Calculations on CsLi2(OH)3 (P21/m, monoclinic) with r2SCAN meta-GGA (remark: without LO-TO splitting) yield a highest Γ-point phonon frequency of 3821 cm^-1.
Calculations on L21 Rh2CuSn with r2SCAN meta-GGA yield a r2SCAN electron-phonon resistivity at 300 K in the lowest-resistivity direction of 4.76 micro-ohm cm, a resistivity anisotropy ρ_max/ρ_min (r2SCAN) of 1, a phonon-limited resistivity at 77 K from the Ziman formula (r2SCAN) of 0.81 micro-ohm cm, a r2SCAN relative temperature coefficient of the electron-phonon resistivity, d(ln ρ)/dT, at 300 K of 0.356 % per K, a Drude relaxation time at 300 K (r2SCAN) of 39.7 fs and a plasma energy ħω_p (r2SCAN) of 5.09 eV.
With r2SCAN meta-GGA, we obtain for Y3Th12P16 (Im-3m) an optical transmission window width above the lowest-energy plasmon of 0.00 eV, a bandwidth of hyperbolic dispersion of 0.00 eV, a chroma of 2, a L* value of 61, a CIELAB a* of 0.00 and a colour coordinate b* of -2.
With r2SCAN+rVV10, we obtain for MnAsO4 (I41md) a V/N of 9.7 Å³/atom. In the lab, MnAsO4 (P21/c) shows a volume of 11.89 Å³/atom (293 K, diffraction).
With r2SCAN meta-GGA, we obtain for Ti2NbH (I-4m2) a magnetic moment of 0.00 μ_B/atom.
With r2SCAN meta-GGA, we obtain for ScZrCuZn (P4mm) a mass per unit volume of 6.18 g cm⁻³, an E_hull (compound itself excluded from the hull) of 34 meV per atom, a crystal binding energy relative to isolated atoms of 4.03 eV atom⁻¹ and an electronic density of states at the Fermi level N(EF) of 0.63 per eV per atom.
With r2SCAN+rVV10, we obtain for chalcopyrite copper iron sulfide an E_form of -0.53 eV atom⁻¹. Experiment gives it a formation enthalpy of -0.505 eV/atom (chalcopyrite, 298.15 K).
With r2SCAN meta-GGA, we obtain for perovskite ThTaN3 a V/N of 13.2 Å³/atom.
Calculations on RaNbO3 (Pm-3m, cubic) with linear response in r2SCAN yield an electron-phonon coupling constant λ of 0.21.
Calculations on GaCl3 (C2/m) with rev-vdW-DF2 yield an E_form of -1.22 eV atom⁻¹. In experiments on it, the formation enthalpy is -525 kJ/mol (298 K, thermochemical tables).
Calculations on LiIn3 (I4/mmm, tetragonal) with r2SCAN meta-GGA yield a mass per unit volume of 6.35 g cm⁻³, an E_hull (compound itself excluded from the hull) of 16 meV per atom, a crystal binding energy relative to isolated atoms of 2.38 eV atom⁻¹ and an electronic density of states at the Fermi level N(EF) of 0.33 per eV per atom.
Calculations on Bi4Si9O24 (P-6, hexagonal) with r2SCAN meta-GGA (remark: without LO-TO splitting) yield a highest Γ-point phonon frequency of 1131 cm^-1.
Calculations on Ca2(HF)2(AsF6)(HF2)2F (P4322) with r2SCAN meta-GGA yield a V/N of 11.2 Å³/atom. When it is measured, the volume is 11.20 Å³/atom (diffraction).
With DFT (PBEsol), we obtain for Pd2AlSi (Fm-3m, cubic) (wavelength: 633, thickness: 10) a chroma of 5, a flat-surface solar absorptance of 35 %, a visible light transmittance of a film 10 nm thick of 31 %, a bandwidth of hyperbolic dispersion of 0.00 eV, a reflectance difference between polarizations at 633 nm of 0 points and an average C_abs/V of a small sphere in water (λ = 400–700 nm) of 21.8 μm² per μm³.
Calculations on antifluorite potassium hexachloroplatinate(IV) with r2SCAN+rVV10 yield a mass per unit volume of 3.58 g cm⁻³, an E_hull (compound itself excluded from the hull) of -145 meV per atom and a crystal binding energy relative to isolated atoms of 3.28 eV atom⁻¹. As measured, K2PtCl6 (Fm-3m) has a density of 3.499 g/cm³.
Calculations on Ti2AsPo2 (R-3m, rhombohedral) with r2SCAN meta-GGA yield an e-ph-limited resistivity at 300 K, minimised over current direction of 44.56 micro-ohm cm.
With r2SCAN meta-GGA, we obtain for Li2LaAs2 (P-3m1, trigonal) an E_form of -1.05 eV atom⁻¹.
Calculations on β-stannous fluoride with optB86b-vdW yield an E_form of -2.37 eV atom⁻¹. As measured, SnF2 (C2/c) has a formation enthalpy of -648.5 kJ/mol (298.15 K).
Calculations on SnBr2 (Pnma) with r2SCAN+rVV10 yield a magnetic moment of 0.00 μ_B/atom.
With r2SCAN meta-GGA, we obtain for Sr2Ir5B4 (Fmmm) an E_form of -0.65 eV atom⁻¹.
Calculations on Ca2Al3Si4 (Cmc21, orthorhombic) with r2SCAN meta-GGA yield a flat-surface solar absorptance of 34 %, a −ε′/ε″ (633 nm) of 0.15, a 633 nm reflectivity of 64 %, a visible light transmittance of a film 10 nm thick of 13 %, a reflectance difference between polarizations at 633 nm of 11 points and a second-highest principal plasma energy divided by the highest of 0.87.
Calculations on HfPd5 (Cmmm, orthorhombic) with r2SCAN meta-GGA yield a computed band gap of 0.00 eV.
Calculations on Hg3Tl (Pm-3m, cubic) with DFT (PBEsol) yield a ξ_clean of 336 nm, a λep⟨(ħω)²⟩ of 21 meV², a superconducting gap anisotropy on the Fermi surface of 20 %, a clean-limit London penetration depth of 39 nm and an Allen–Dynes logarithmic average frequency of 3.2 meV.
Calculations on In3AsSe2S (Amm2, orthorhombic) with HSE06+D3 yield a computed band gap of 1.60 eV.